[r2SCAN meta-GGA] tetragonal hafnium silicon selenide (P4/nmm, #129), -1% biaxial strain in the (001) plane (remark: doubtful): elastic strain energy = -2.725 meV atom⁻¹
[DFT (PBEsol)] zinc blende ZnS, -2% uniaxial strain along [111]: calculated energy gap = 2.03 eV; vs measured: unstrained ZnS (zincblende, F-43m): band gap = 3.66 eV (300 K, direct)
[DFT (PBEsol)] rutile WO2 (P42/mnm), +2.4% biaxial strain in the (001) plane: average volume per atom = 11.4 Å³/atom; vs measured: unstrained WO2 (P21/c): volume = 11.09 Å³/atom (diffraction)
[DFT (PBE)] CaNi2As2 (I4/mmm): E_form = -0.67 eV per atom
[PET-OMAD-S (machine-learned potential)] monoclinic Ru3Cu4Al3 (Pm, #6): average volume per atom = 12.7 Å³/atom
[r2SCAN meta-GGA] cubic perovskite GeTiO3 (remark: doubtful): hole eff. mass (directional harmonic avg.) = 1.441 mₑ
[DFT (PBE)] tetragonal SrMnBi2 (I-4m2, #119), +2.25% uniaxial strain along [110], other dimensions held: net magnetization = 0.00 μB per atom
[AM05] trigonal Ti2TaCu3 (P3m1, #156), at 15 GPa: electronic density of states near the Fermi level (within about 0.2 eV) = 0.934 states/eV per atom